Simulation summary

NaLiSc₂Te₄ (P4/mmm) | PBEsol | cell volume per atom: 25 Å3/atom
β-quartz silica, under 6 GPa pressure | non-SCC DFTB (tight binding) | cell volume per atom: 13 Å3/atom [experimental value: SiO2 (P6222) at ambient pressure: volume 13.23 Å³/atom (diffraction)]
cubic perovskite KSnI3 (Pm-3m), at 2 GPa | PBEsol | cell volume per atom: 42 Å3/atom
ordered MgS₀.₂₅Se₀.₇₅ (Pm), -2.4% uniaxial deformation along [001] | PBEsol | cell volume per atom: 25 Å3/atom
PbSn4SeTe4 (I4mm) | PET-MAD-S 1.6 (machine-learned potential) | cell volume per atom: 32 Å3/atom
GeBi₂S₂Te₂ (R3m), under 0.5 GPa pressure | rVV10 | cell volume per atom: 29 Å3/atom
tetragonal bilayer strontium ruthenate | MACE-MPA-0 (machine-learned potential) | cell volume per atom: 14 Å3/atom [experimental value: volume 12.96 Å³/atom (diffraction)]
Li₆GeWS₈ (P4̄2m) | PBEsol | cell volume per atom: 27 Å3/atom
ordered Hg₀.₅Zn₀.₅S (Cm) | Stillinger-Weber (force field) | cell volume per atom: 22 Å3/atom
Hf₆Fe₇Ga₁₆ (I4/mmm) | PBE | cell volume per atom: 15 Å3/atom
ordered Ge₀.₂₅Si₀.₇₅ (Fmm2), -0.5% uniaxial deformation along [001] | GFN1-xTB (tight binding) | cell volume per atom: 24 Å3/atom
AuGaSeTe (R3m) | PBEsol | cell volume per atom: 27 Å3/atom
CSi₃ (P4̄m2) | r²SCAN | cell volume per atom: 15 Å3/atom
Ge2Si (Pmn21) | LDA | cell volume per atom: 21 Å3/atom
LuAlSe3 (C2/m) | MACE-MPA-0 (machine-learned potential) | cell volume per atom: 24 Å3/atom
Hf₅CN₄ (R3̄m), biaxial ε∥ = +2%, (0001) plane | PET-OMAD-S (machine-learned potential) | cell volume per atom: 12 Å3/atom
Ge2Ga2Te5 (P-3m1) | LDA | cell volume per atom: 26 Å3/atom
Mg₂SnSiO₆ (Cm) | rigid-ion Morse (force field) (remark: doubtful: it relaxed to a cell whose proportions differ from the given one's by over 8%) | cell volume per atom: 11 Å3/atom
Au₂CuSn₃ (P3̄m1) | PBE | cell volume per atom: 22 Å3/atom
AgNi₂Al (F4̄3m), under 6 GPa pressure | EAM (force field) | cell volume per atom: 13 Å3/atom
IrRhPd₂ (C2/m), -2% uniaxial deformation along [001] | PBEsol | cell volume per atom: 14 Å3/atom
BaSrTiZrO₆ (F4̄3m) | PBEsol | cell volume per atom: 13 Å3/atom
Cu2Ga2S3Se (C2), C2 order with 42% unlike pairs | PBEsol | cell volume per atom: 19 Å3/atom
wurtzite indium nitride (P6₃mc) | PBE+D3(BJ) | cell volume per atom: 16 Å3/atom [experimental value: volume 15.39 Å³/atom (diffraction)]